BaGd2ZnO5 (No. 62) was studied in r2SCAN0 (remark: in its own antiferromagnetic order), where its net magnetic moment equals 0.00 μB/atom.

gillespite (BaFeSi4O10) was studied in r2SCAN+U, where its net magnetic moment equals 0.25 μB/atom.

Within r2SCAN0, EuIr2Si2 (No. 139) is found to have a net magnetic moment of 1.39 μB/atom.

Within PBE, V2GeC (No. 194) is found to have a net magnetic moment of 0.00 μB/atom.

rhombohedral CrBr3 was studied in HSE06, where its net magnetic moment equals 0.75 μB/atom. When it is measured, the saturation moment per atom is 0.75 μB (layered rhombohedral, magnetization).

Within PBE+D3, full-Heusler Co2TiGa is found to have a net magnetic moment of 0.25 μB/atom. Experimentally, Co2TiGa (Fm-3m) has a saturation moment per atom of 0.188 μB (at 4.2 or 5 K).

post-perovskite CaIrO3 was studied in MS2 (remark: in its own antiferromagnetic order), where its net magnetic moment equals 0.00 μB/atom. As measured, it has a saturation moment per atom of 0.008 μB (polycrystal, 5 K, SQUID magnetometry).

Within HSE06+D3, FeSi-type CrSi is found to have a net magnetic moment of 0.26 μB/atom.

Within r2SCAN+rVV10, rock salt NiO (remark: in its own antiferromagnetic order) is found to have a net magnetic moment of 0.00 μB/atom.

Within PBE+D3, double hexagonal close-packed La is found to have a net magnetic moment of 0.00 μB/atom.

Eu2ZnGe2OS6 (P-421m) was studied in PBEsol (remark: in its own antiferromagnetic order), where its net magnetic moment equals 0.00 μB/atom.

VMoO5 (P4/n) was studied in r2SCAN+U+rVV10 (remark: in its own antiferromagnetic order), where its net magnetic moment equals 0.00 μB/atom.

Y2Fe14B (No. 136) was studied in r2SCAN+rVV10, where its net magnetic moment equals 1.94 μB/atom. Experimentally, Y2Fe14B (P42/mnm) has a saturation moment per atom of 1.79 μB (tetragonal R2Fe14B, 77 K).

Cu2O(SO4) (No. 12) was studied in r2SCANh (remark: in its own antiferromagnetic order), where its net magnetic moment equals 0.00 μB/atom. When CuS0.5O2.5 (alloy, C2/m) is measured, the saturation moment per atom is 0.0575 μB (along b, 1.5 K, neutron diffraction).

Cu3Mg(OH)6Cl2 (P-3m1) was studied in rVV10, where its net magnetic moment equals 0.06 μB/atom.

Within HSE06, fct FePt (remark: in its own antiferromagnetic order) is found to have a net magnetic moment of 0.00 μB/atom. Experiment gives FePt (P4/mmm) a net moment of 1.7 μB/atom.

orthorhombic Ruddlesden–Popper La4Ni3O10 (No. 64) was studied in optB88-vdW (remark: in its own antiferromagnetic order), where its net magnetic moment equals 0.00 μB/atom.

BaMn2As2 (No. 139) was studied in vdW-DF3-opt2 (remark: in its own antiferromagnetic order), where its net magnetic moment equals 0.00 μB/atom.

rock salt YbP was studied in r2SCAN+rVV10 (remark: in its own antiferromagnetic order), where its net magnetic moment equals 0.00 μB/atom.

hexagonal LuMnO3 (No. 185) was studied in PBE0, where its net magnetic moment equals 0.27 μB/atom.

Within r2SCAN, Fe4O5 (No. 63) is found to have a net magnetic moment of 0.49 μB/atom.

Er (No. 194) was studied in optB88-vdW (remark: 4f moments left out), where its net magnetic moment equals 0.00 μB/atom. Measurements on Er (P63/mmc) find a saturation moment per atom of 9.1 μB (0 K).

inverse spinel CoGa2O4 (No. 74) was studied in LAK (remark: in its own antiferromagnetic order), where its net magnetic moment equals 0.00 μB/atom.

Within BLYP, Sr3Cr2O8 (No. 166) is found to have a net magnetic moment of 0.15 μB/atom. As measured, Sr3Cr2O8 (monoclinic, orbitally ordered, C2/c) has a saturation moment per atom of 0.1515 μB (single crystal, in a saturating field, 1.5 K, pulsed high-field magnetisation).